Simulation summary

crystal; symmetry; case; experimental value; functional; result
Hf2Ge; I4/mcm; +1.6% biaxial strain in the (110) plane; -; HSE; mean atomic volume 19.7 A^3/atom
Co4PtCu; P-6; -; -; DFT-LDA; minimum optical phonon frequency ω_min at the Γ point (imaginary modes negative) 140.6 cm-1
Co5Ga3; Cmmm; -; -; DFT-LDA; E_form -0.23 eV per atom
AgSbS16F6; C2/c; at 2 GPa; AgSbS16F6 (C2/c) at ambient pressure: volume 21.92 Å³/atom (diffraction); r2SCAN+D3(BJ); mean atomic volume 19.3 A^3/atom
Al3P2As; C2/m; C2/m order; -; r²SCAN; E_form -0.33 eV per atom
Ce2CuAuO2S2; P21/m; -; -; GGA-PBEsol; E_form -1.93 eV per atom
Fe3Co3PdNi5; Pmm2; at 4 GPa; -; PET-OMat-S (machine-learned potential); mean atomic volume 11.1 A^3/atom
TaFe2B; Cmcm; -; -; r²SCAN; mean atomic volume 11.1 A^3/atom